{"compound": "CrPb2", "space_group": "No. 139", "method": "DFT (PBEsol)", "remark": "not the ground state", "magnetic moment [μB/atom]": 1.24}
{"compound": "NaAsS2", "space_group": "No. 9", "method": "DFT (PBEsol)", "B0 [GPa]": 19}
{"compound": "YGaCO", "space_group": "No. 166", "method": "DFT (PBEsol)", "single-crystal elastic constant C13 [GPa]": 96.38, "single-crystal elastic constant C33 [GPa]": 252.0, "single-crystal elastic constant C44 [GPa]": 89.10, "isotropic Poisson ratio (VRH)": 0.241, "longitudinal sound velocity vl (polycrystalline) [km/s]": 7.060, "S-wave velocity of the polycrystalline material [km/s]": 4.125}
{"compound": "AuNiO2", "space_group": "No. 166", "method": "PBEsol+DMFT", "largest screened d-shell local moment in the paramagnetic phase [Bohr magnetons]": 1.576, "maximum equal-time d-shell moment [Bohr magnetons]": 1.741, "ratio of the quasiparticle effective mass to the band mass": 4.120}
{"compound": "ScNi2P2", "space_group": "No. 164", "method": "PBEsol+DMFT", "largest screened d-shell local moment in the paramagnetic phase [Bohr magnetons]": 0.083, "maximum equal-time d-shell moment [Bohr magnetons]": 1.019, "ratio of the quasiparticle effective mass to the band mass": 1.200}
{"compound": "Pb3CdS2Se2", "space_group": "R3m", "method": "PET-OMat-S (machine-learned potential)", "G_VRH [GPa]": 18.20, "Young's modulus (Voigt–Reuss–Hill average) [GPa]": 48.77, "single-crystal elastic constant C11 [GPa]": 71.18, "single-crystal elastic constant C12 [GPa]": 41.64, "single-crystal elastic constant C13 [GPa]": 39.62, "single-crystal elastic constant C33 [GPa]": 71.72}
{"compound": "zinc telluride", "space_group": "No. 166", "method": "PET-MAD-S 1.6+D3(BJ) (machine-learned potential)", "volume per atom [Å³/atom]": 27.4, "experiment": "ZnTe (F-43m): volume 28.22 Å³/atom (diffraction)"}
{"compound": "TaNi2", "space_group": "Fd-3m", "method": "HSEsol", "calculated electronic band gap [eV]": 0.00}
{"compound": "cuprite red copper oxide", "system": "(110) plane strained biaxially by +2%", "method": "r2SCAN meta-GGA", "lowest q = 0 optical phonon frequency ν_opt (minus sign if imaginary) [1/cm]": 68.23}
{"compound": "HfRuCuSi2", "space_group": "No. 119", "system": "(001) plane strained biaxially by +2.25%", "method": "r2SCAN meta-GGA", "density of states within about 0.2 eV of the Fermi energy [states/eV per atom]": 0.617, "energy difference ΔE with respect to the unstrained lattice [meV/atom]": 10.52, "mean in-plane stress σ∥ (positive = tensile) [GPa]": 5.229}
{"compound": "Ga2BP3", "space_group": "No. 119", "method": "LAK", "average electron effective mass [m_0]": 0.38}
{"compound": "Ag2GeS2Te", "space_group": "Cmc21", "system": "+3% shear strain between [010] and [001]", "method": "DFT (PBEsol)", "energy difference ΔE with respect to the unstrained lattice [meV/atom]": 0.999, "τ_shear [GPa]": 0.438}
{"compound": "Cs6OTe2", "space_group": "P-3m1", "method": "HSE06 hybrid DFT", "calculated direct gap Eg,dir [eV]": 2.657}
{"compound": "NiVF6", "space_group": "No. 148", "system": "in the unit cell of NiWF6", "method": "HSE06 hybrid DFT", "maximum site-projected spin moment [Bohr magnetons]": 1.814}
{"compound": "MgB2GeO6", "space_group": "No. 148", "system": "(11-20) plane strained biaxially by +4.5%", "method": "DFT-LDA", "energy difference ΔE with respect to the unstrained lattice [meV/atom]": 33.65, "mean in-plane stress σ∥ (positive = tensile) [GPa]": 12.80}
{"compound": "WVIr2", "space_group": "No. 123", "method": "PET-OMat-S (machine-learned potential)", "single-crystal elastic constant C44 [GPa]": 183.9, "isotropic Poisson ratio (VRH)": 0.269, "longitudinal sound velocity vl (polycrystalline) [km/s]": 5.245, "S-wave velocity of the polycrystalline material [km/s]": 2.949, "Debye temperature ΘD from the average sound velocity [K]": 400.0}
{"compound": "CaCo2SiSb", "space_group": "No. 107", "system": "(001) plane strained biaxially by -2.4%", "method": "rMS-RPBEl", "density of states within about 0.2 eV of the Fermi energy [states/eV per atom]": 0.367}
{"compound": "Mg2YSi2", "space_group": "No. 123", "system": "(001) plane strained biaxially by -1.6%", "method": "SCAN", "density of states within about 0.2 eV of the Fermi energy [states/eV per atom]": 0.331}
{"compound": "MgScPdCu", "space_group": "F-43m", "method": "DFT-LDA", "volume per atom [Å³/atom]": 15.5}
{"compound": "ScTi2InC", "space_group": "No. 123", "method": "DFT (PBEsol)", "remark": "without LO-TO splitting", "highest optical phonon frequency at Γ [1/cm]": 632}
{"compound": "SrCdIn2Ge", "space_group": "No. 107", "method": "SevenNet-l3i5 (machine-learned potential)", "remark": "doubtful: it relaxed to a cell whose proportions differ from the given one's by over 8%", "lowest q = 0 optical phonon frequency ν_opt (minus sign if imaginary) [1/cm]": 28.75}
{"compound": "Ti3N", "space_group": "Cmmm", "system": "on the lattice of Ti3O", "method": "MACE-MPA-0 (machine-learned potential)", "lowest q = 0 optical phonon frequency ν_opt (minus sign if imaginary) [1/cm]": 125.4}
{"compound": "Ti4AgAl5", "space_group": "No. 123", "method": "PET-OMat-S (machine-learned potential)", "G_VRH [GPa]": 52.14, "Young's modulus (Voigt–Reuss–Hill average) [GPa]": 134.6, "single-crystal elastic constant C11 [GPa]": 180.0, "single-crystal elastic constant C12 [GPa]": 56.17, "single-crystal elastic constant C13 [GPa]": 91.67, "single-crystal elastic constant C33 [GPa]": 129.7}
{"compound": "WIr5Al4", "space_group": "No. 123", "method": "DFT (PBEsol)", "enthalpy of formation [eV per atom]": -0.78}
{"compound": "LaAuZnGa2", "space_group": "No. 119", "system": "in the unit cell of LaCuZnGa2", "method": "DFT (PBEsol)", "density of states within about 0.2 eV of the Fermi energy [states/eV per atom]": 0.348}
{"compound": "YAu5As", "space_group": "No. 123", "method": "DFT (PBEsol)", "lowest q = 0 optical phonon frequency ν_opt (minus sign if imaginary) [1/cm]": 36.84}
{"compound": "BeCd3O4", "space_group": "No. 121", "method": "HISS", "calculated direct gap Eg,dir [eV]": 2.575}
{"compound": "Al5P4As", "space_group": "No. 119", "method": "revTPSS", "calculated electronic band gap [eV]": 1.50}
{"compound": "Pb7Se2Te5", "space_group": "No. 12", "method": "vdW-DF3-opt1", "remark": "doubtful: it includes the strain energy of another functional's geometry", "enthalpy of formation [eV per atom]": -0.44}
{"compound": "Sr3CaS4", "space_group": "No. 65", "method": "HSE06 hybrid DFT", "volume per atom [Å³/atom]": 26.5}
{"compound": "PtSeTe", "space_group": "No. 164", "system": "under uniaxial strain of -1.5% in the [1-100] direction", "method": "HSE06+D3(BJ)", "volume per atom [Å³/atom]": 20.8}
{"compound": "TaRh2Al3", "space_group": "P4/mmm", "method": "DFT (PBEsol)", "single-crystal elastic constant C33 [GPa]": 254.5, "single-crystal elastic constant C44 [GPa]": 127.4, "isotropic Poisson ratio (VRH)": 0.281, "longitudinal sound velocity vl (polycrystalline) [km/s]": 5.940, "S-wave velocity of the polycrystalline material [km/s]": 3.280, "Debye temperature ΘD from the average sound velocity [K]": 449.4}